{"compound": "tetragonal ScTiHf2Pd12", "space_group": "I4/mmm, #139", "method": "HSE06", "density of states within about 0.4 eV of the Fermi energy [states/eV per atom]": 0.088}
{"compound": "monoclinic TiS2Br2", "space_group": "C2/m, #12", "method": "rev-vdW-DF2", "mean atomic volume [Å3/atom]": 24.0}
{"compound": "fergusonite GdNbO4", "system": "+1% (001) biaxial strain", "method": "HSE06", "highest spin magnetic moment among all atomic sites [μ_B]": 6.943}
{"compound": "hexagonal WSSe", "space_group": "P-6m2, #187", "system": "+1% (0001) biaxial strain", "method": "rev-vdW-DF2", "electron band mass [m₀]": 0.43}
{"compound": "BaZrO3", "space_group": "I4/mcm", "system": "+6.75% shear strain between [110] and [001]", "method": "HSE06", "calculated band gap Eg [eV]": 4.44, "experiment": "unstrained BaZrO3 (perovskite, Pm-3m): band gap = 5.0 eV (powder, optical spectroscopy)"}
{"compound": "tetragonal TaCoNi2Al4", "space_group": "P4/mmm, #123", "method": "LAK", "net spin moment [μ_B/atom]": 0.19}
{"compound": "trigonal Pb3SnZn2Te6", "space_group": "P3m1, #156", "method": "OFR2", "remark": "doubtful: it includes the strain energy of another functional's geometry", "E_f [eV atom⁻¹]": -0.31}
{"compound": "tetragonal Co2RuNi2Al5", "space_group": "P4mm, #99", "system": "uniaxial [001] strain of -1.5%", "method": "PBEsol", "lattice parameter along the a axis [Å]": 2.924, "length of lattice vector c [Å]": 13.81, "D_calc [g/cm3]": 6.626, "average distance from each atom to its closest neighbor [Å]": 2.476, "shortest Ru–neighbor distance in the first coordination shell [Å]": 2.510, "longest Ru bond length in the first coordination shell [Å]": 2.528}
{"compound": "monoclinic Ni2BC", "space_group": "P21/m, #11", "method": "HSE06", "density of states within about 0.4 eV of the Fermi energy [states/eV per atom]": 0.259}
{"compound": "orthorhombic SrMg2Pd", "space_group": "Cmcm, #63", "method": "BEEF-vdW", "remark": "doubtful: the k-mesh, or the interpolation on it, may be too coarse", "density of states within about 0.2 eV of the Fermi energy [states/eV per atom]": 0.614}
{"compound": "rhombohedral MoSi4C5", "space_group": "R3m, #160", "system": "(0001) plane strained biaxially by +1%, remaining dimensions unchanged", "method": "MACE-MPA-0 (machine-learned potential)", "E(ε) − E(0) [meV per atom]": 3.243, "average in-plane stress (tensile positive) [GPa]": 4.685}
{"compound": "orthorhombic TiRuPtCu", "space_group": "Pmmm, #47", "system": "6 GPa", "method": "HSE06", "density of states within about 0.2 eV of the Fermi energy [states/eV per atom]": 0.536, "average vF [10⁵ m/s]": 3.993}
{"compound": "hexagonal TiCoSi", "space_group": "P-62m, #189", "system": "-3% (10-10) biaxial strain", "method": "PBEsol", "density of states within about 0.2 eV of the Fermi energy [states/eV per atom]": 0.788, "E(ε) − E(0) [meV per atom]": 29.34, "average in-plane stress (tensile positive) [GPa]": -11.98}
{"compound": "hexagonal Ti2AlO", "space_group": "P63/mmc, #194", "method": "WC", "calculated band gap Eg [eV]": 0.00}
{"compound": "PtNi2Cu3", "space_group": "Amm2", "method": "EAM (force field)", "lowest optical-branch frequency at the BZ center (negative for an imaginary mode) [1/cm]": 79.08}
{"compound": "tetragonal SnNi3", "space_group": "I4/mmm, #139", "method": "PBEsol+DMFT", "maximum dynamically screened moment of a d shell in the paramagnetic state [μ_B]": 0.144, "largest instantaneous d-shell magnetic moment [μ_B]": 0.986, "ratio of the quasiparticle effective mass to the band mass": 1.550}
{"compound": "BaMgF4", "space_group": "Cmcm", "system": "+3% uniaxial strain along [010], other dimensions held", "method": "LDA", "electron band mass [m₀]": 0.50}
{"compound": "rhombohedral Ba3SiN3", "space_group": "R-3, #148", "method": "HSE06", "calculated band gap Eg [eV]": 0.39}
{"compound": "monoclinic Cu2B2SSe3", "space_group": "C2, #5", "system": "ordered C2 structure with 42% unlike-atom pairs", "method": "PBEsol", "remark": "doubtful: it relaxed to a cell whose proportions differ from the given one's by over 8%", "electron band mass [m₀]": 0.42}
{"compound": "hexagonal V2GaB", "space_group": "P63/mmc, #194", "method": "PET-OMAD-S (machine-learned potential)", "mean atomic volume [Å3/atom]": 12.2}
{"compound": "GePtS2Te2", "space_group": "P-3m1", "system": "on the lattice of GeSnS2Te2", "method": "HSE06", "density of states within about 0.2 eV of the Fermi energy [states/eV per atom]": 0.190}
{"compound": "Sr2AuO2I", "space_group": "R-3m", "method": "LAK", "remark": "doubtful: it includes the strain energy of another functional's geometry", "E_f [eV atom⁻¹]": -2.21}
{"compound": "hexagonal ScV2B6", "space_group": "P6/mmm, #191", "system": "ordered P6/mmm structure with 50% unlike-atom pairs", "method": "HSEsol", "calculated band gap Eg [eV]": 0.00}
{"compound": "orthorhombic VBr2Cl", "space_group": "Ama2, #40", "method": "r2SCAN", "remark": "doubtful: it includes the strain energy of another functional's geometry", "E_f [eV atom⁻¹]": -1.39}
{"compound": "C4H6N2Se4", "space_group": "P-1", "system": "at 1 GPa", "method": "LC-ωPBE", "calculated band gap Eg [eV]": 5.68}
{"compound": "CoPtPd2", "space_group": "Pmmm", "method": "HSE06", "lowest optical-branch frequency at the BZ center (negative for an imaginary mode) [1/cm]": 93.42}
{"compound": "orthorhombic CTe2", "space_group": "Cmce, #64", "system": "2 GPa", "method": "mTASK", "density of states within about 0.2 eV of the Fermi energy [states/eV per atom]": 0.029}
{"compound": "orthorhombic La4Ag3Li", "space_group": "Pmm2, #25", "method": "PBEsol", "remark": "doubtful: it relaxed to a cell whose proportions differ from the given one's by over 8%", "mean atomic volume [Å3/atom]": 27.1}
{"compound": "tetragonal Cs2KSnOF5", "space_group": "I4mm, #107", "system": "-2.4% [110] uniaxial strain, lateral dimensions fixed", "method": "r2SCAN", "calculated smallest direct gap [eV]": 3.696}
{"compound": "rhombohedral Ni5CuIn2", "space_group": "R-3m, #166", "method": "PBEsol", "lowest optical-branch frequency at the BZ center (negative for an imaginary mode) [1/cm]": 68.25}
{"compound": "rhombohedral TiZrCN", "space_group": "R3m, #160", "method": "LDA", "E_f [eV atom⁻¹]": -1.53}
{"compound": "Au9AgIn2", "space_group": "P4/mmm", "method": "SevenNet-0 (machine-learned potential)", "mean atomic volume [Å3/atom]": 18.7}